DFT results

Q: What does r²SCAN give for Rb2ScRuO6 (space group Fm-3m)?
A: The νH is 0.248, the aggregate compressional wave velocity VP is 6.958 km/s, the speed of sound (shear waves, polycrystal) is 4.025 km/s and the Debye temperature derived from elastic moduli is 563.5 K.

Task: estimate the LAK result for TaRu (space group P4/mmm) (at 8 GPa).
Answer: volume per atom 15.9 Å³/atom
As measured, TaRu (P4/mmm) at ambient pressure has a volume of 15.37 Å³/atom (diffraction).

Q: What does r²SCAN give for GaY₂Sc₂As₅ (space group No. 166)?
A: The volume per atom is 21.9 Å³/atom.

Q: What does r²SCAN give for rock-salt HgSe (space group Fm-3m) (at 6 GPa)?
A: The volume per atom is 22.1 Å³/atom.
Experiment gives HgSe (F-43m) at ambient pressure a volume of 28.15 Å³/atom (diffraction).

Q: What does optPBE-vdW give for AlFe₁₄Mn (space group No. 65) (remark: doubtful: it includes the strain energy of another functional's geometry)?
A: The formation energy per atom is -0.01 eV/atom.

Task: estimate the GGA-PBEsol result for a 2D sheet of SnTiTeS₃ (remark: doubtful: differences from other cells or methods may come from unequal k-meshes, smearings or other settings).
Answer: average two-dimensional elastic modulus E2D 57.87 N/m

Task: estimate the r2SCAN+D3(BJ) result for Li₄BaSb₂ (space group No. 166) (+6.75% shear strain between [0001] and [11-20]).
Answer: calculated minimum direct energy gap 1.456 eV

Task: estimate the PET-OMat-S (machine-learned potential) result for CuAuSb (space group No. 216) (remark: without LO-TO splitting).
Answer: top zone-centre optical mode 138 cm^-1